1. BaCu2O3 [Cmmm]: PBEsol (remark: doubtful: differences from other cells or methods may come from unequal k-meshes, smearings or other settings) maximum phonon frequency at Γ (simulation cell) 613.7 cm⁻¹
2. zirconium monosulfide [P4/nmm], +2% (001) biaxial strain, out-of-plane dimension fixed: LDA (VWN) (remark: doubtful) N(E) within ~0.2 eV of E_F 0.730 states/eV per atom, mean Fermi velocity ⟨v_F⟩ 4.688 10⁵ m/s
3. LaNi3Ag2 [Cmmm]: MACE-MPA-0 (machine-learned potential) volume per atom 17.3 Å^3/atom
4. CrNi4 [I4/m]: PBEsol N(E) within ~0.4 eV of E_F 1.352 states/eV per atom, maximum phonon frequency at Γ (simulation cell) 294.6 cm⁻¹
5. Mg3Hf4Zr2 [P-1], pressure: 1 GPa: HSE06 volume per atom 22.8 Å^3/atom
6. ordered Cd0.5Zn0.5SnAs2 [I-4], pressure: 3 GPa: r2SCAN volume per atom 25.6 Å^3/atom
7. Ga2Se2Te [I41md], +1% uniaxial strain along [001]: LDA volume per atom 27.6 Å^3/atom [measured: unstrained Ga2Se2Te (I41md): volume 28.26 Å³/atom (diffraction)]
8. Au2Bi2O2SSe [P4mm]: r2SCAN+D3(BJ) minimum optical phonon frequency ω_min at the Γ point (imaginary modes negative) -119.7 cm⁻¹
9. Hg2Zn4S3Te3 [P3m1]: SG4 incompressibility 55 GPa
10. SrYAgSeTe2 [Cmcm]: SevenNet-0 (machine-learned potential) Θ_D (elastic) 177.1 K
11. ordered MgS0.5Te0.5 [I-42d]: HSE06 calculated band gap 3.35 eV
12. CrB-type NbB [Cmcm], +1.6% biaxial strain in the (001) plane: LDA N(E) within ~0.2 eV of E_F 0.257 states/eV per atom, mean Fermi velocity ⟨v_F⟩ 5.688 10⁵ m/s